Computed values

Task: estimate the TASK result for CaMg2AsBi (P3m1).
Answer: computed smallest direct gap 2.277 eV

Q: What does DFT-HSE06 give for HfZrGe2O8 (I-4m2) (+3% biaxial strain in the (100) plane, other dimensions held)?
A: The computed smallest direct gap is 5.748 eV.

Task: estimate the RS-DDH result for NaAg2GaCl6 (R3).
Answer: computed smallest direct gap 4.650 eV

Q: What does DFT (LDA) give for ordered MgSe0.75Te0.25 (Cm)?
A: The computed smallest direct gap is 2.012 eV.

Task: estimate the B3PW91 result for B5N3PAs (Imm2) (biaxially strained by +1.5% in the (100) plane).
Answer: computed smallest direct gap 1.830 eV

Task: estimate the evGW0@PBEsol result for wurtzite magnesium selenide (P63mc) (biaxially strained by +1% in the (0001) plane).
Answer: computed smallest direct gap 4.229 eV
Measurements on unstrained MgSe (zincblende, F-43m) find a band gap of 4.0 eV.

Q: What does r2SCAN+SOC give for Ca4N2HCl (R-3m)?
A: The computed smallest direct gap is 2.579 eV.

Task: estimate the DFT-PBEsol result for Ca3Al2Te6 (R3) (-1% biaxial strain in the (0001) plane).
Answer: computed smallest direct gap 1.097 eV

Task: estimate the DFT-HSE06 result for GaAl2P2As (I-4m2) (biaxially strained by +3% in the (001) plane).
Answer: computed smallest direct gap 2.026 eV

Task: estimate the DD-r2SCANH result for Li2InGaTe4 (I-4).
Answer: computed smallest direct gap 2.825 eV

Q: What does HISS+SOC give for Ga4PAs2Sb (Pmm2)?
A: The computed smallest direct gap is 1.329 eV.

Task: estimate the DFT-r2SCAN result for Li3Lu2ScPt3Sn3 (Imm2).
Answer: computed smallest direct gap 0.908 eV

Task: estimate the DFT-HSE06 result for LaNbSe4 (P2/c).
Answer: computed smallest direct gap 1.337 eV

Task: estimate the HSE06+D3(BJ) result for ScSiTe3 (P-31m).
Answer: computed smallest direct gap 1.492 eV, hole mass (harmonic mean over directions) 0.300 m_e, shear modulus (Hill average) 23.82 GPa, Young's modulus (Hill average) 57.95 GPa, elastic constant C11 90.49 GPa and elastic constant C12 19.50 GPa

Task: estimate the DSH result for BeZn3Se4 (Pm).
Answer: computed smallest direct gap 3.504 eV

Q: What does DFT (LDA) give for InGaO3 (R3c) (biaxially strained by +1.5% in the (0001) plane)?
A: The computed smallest direct gap is 1.553 eV.
In experiments on unstrained InGaO3 (β-Ga2O3 type, C2/m), the band gap is 3.3 eV (approximate).

Task: estimate the DFT-HSE06 result for NaTl2NbSe4 (I-42m).
Answer: computed smallest direct gap 2.465 eV

Q: What does DFT-PBEsol give for AlP (P42/mnm)?
A: The computed smallest direct gap is 1.735 eV.
Experiment gives AlP (zincblende, F-43m) a smallest direct gap of 3.63 eV (4 K, optical).

Task: estimate the sX-LDA result for AlSiCN (P3m1).
Answer: computed smallest direct gap 4.854 eV

Q: What does DFT-r2SCAN give for zinc telluride (R3m)?
A: The computed smallest direct gap is 1.817 eV.
Measurements on ZnTe (F-43m) find a band gap of 2.39 eV (2 K).

Q: What does DFT-HSE06 give for Au2HgSnS3Te (Cm) (remark: doubtful)?
A: The computed smallest direct gap is 0.750 eV.

Q: What does DFT-PBEsol give for LaMoN3 (Cmcm)?
A: The computed smallest direct gap is 1.135 eV.

Task: estimate the r2SCANh result for Ag2TeI4 (I4/m).
Answer: computed smallest direct gap 2.364 eV

Q: What does evGW@r2SCAN give for InGa4As5 (I-4m2)?
A: The computed smallest direct gap is 1.259 eV.
In the lab, Ga0.8In0.2As (alloy, F-43m) shows a band gap of 1.13 eV (film, 300 K, direct; epitaxial single crystal on (100) GaAs, n = 1e17-1e18 cm-3, electroreflectance).